First-principles data

With SCAN, we obtain for Li3Tl [Fm-3m] (at 1.5 GPa) a DOS within ~0.2 eV of E$_{F}$ of 0.350 states/eV per atom and an avg. Fermi velocity v$_{F}$ of 9.247 10⁵ m/s.

With rVV10, we obtain for CaTi2Pt2 [I4/mmm] a DOS within ~0.2 eV of E$_{F}$ of 0.678 states/eV per atom.

Calculations on CdZn$_{3}$O$_{2}$S$_{2}$ [C2] with HSE yield a formation energy per atom of -1.10 eV per atom.

With GW (G0W0@HSE06), we obtain for CuCaTeF [P4/nmm] ((001)-plane biaxial strain: +0.75%) a calculated min. direct gap of 2.823 eV.

With WC, we obtain for Ti$_{3}$Si [Pm$\bar{3}$n] a DOS within ~0.2 eV of E$_{F}$ of 1.522 states/eV per atom.

Calculations on GaPd$_{2}$Pt [P4/mmm] with HSE yield a θ$_{D}$ from elastic constants of 275.5 K.

With HSE, we obtain for PdFeOTe [P4/nmm] (-0.5% uniaxial strain along [110]) (remark: doubtful: it relaxed to a cell whose proportions differ from the given one's by over 8%) a cell volume per atom of 17.3 A^3/atom.

With RPA@PBEsol, we obtain for Zn$_{2}$NiCo [P4/mmm] (remark: doubtful: it includes the strain energy of another functional's geometry) a formation energy per atom of -0.11 eV per atom.

Calculations on Ag$_{2}$SrTe$_{2}$ [P$\bar{3}$m1] with SCAN yield a calculated band gap of 1.20 eV.

Calculations on MgTe [Fm$\bar{3}$m] ((001)-plane biaxial strain: +1%) with PET-OMat-S (machine-learned potential) yield a cell volume per atom of 27.0 A^3/atom. When unstrained MgTe (P63mc) is measured, the volume is 32.42 Å³/atom (diffraction).

With PBE0, we obtain for Zn$_{2}$BeMnO$_{4}$ [I$\bar{4}$2m] a minimum optical phonon frequency ω$_{min}$ at the Γ point (imaginary modes negative) of 155.9 cm-1.

With GGA-PBEsol, we obtain for ZrHfGe2O8 [Immm] (at 5 GPa) (remark: without LO-TO splitting) a highest optical phonon frequency at Γ of 815 cm-1.

With r²SCAN, we obtain for Sc$_{2}$As [P$\bar{6}$2m] a crystal density of 4.583 g/cm3, a mean nearest-neighbour distance of 2.792 angstrom, an a of 7.318 angstrom, a length of lattice vector c of 3.862 angstrom and an average Sc-site bond length (first coordination sphere) of 3.069 angstrom.

With r2SCAN+rVV10, we obtain for LiAuCaGe$_{2}$ [I$\bar{4}$m2] a DOS within ~0.2 eV of E$_{F}$ of 0.294 states/eV per atom.

With GGA-PBEsol, we obtain for LiTi$_{2}$ [I4/mmm] (in the Ti$_{2}$Ag lattice) a DOS within ~0.2 eV of E$_{F}$ of 0.747 states/eV per atom and an avg. Fermi velocity v$_{F}$ of 3.126 10⁵ m/s.

With BEEF-vdW, we obtain for Cu3Au-type Ir$_{3}$V (at a pressure of 3 GPa) a calculated band gap of 0.00 eV.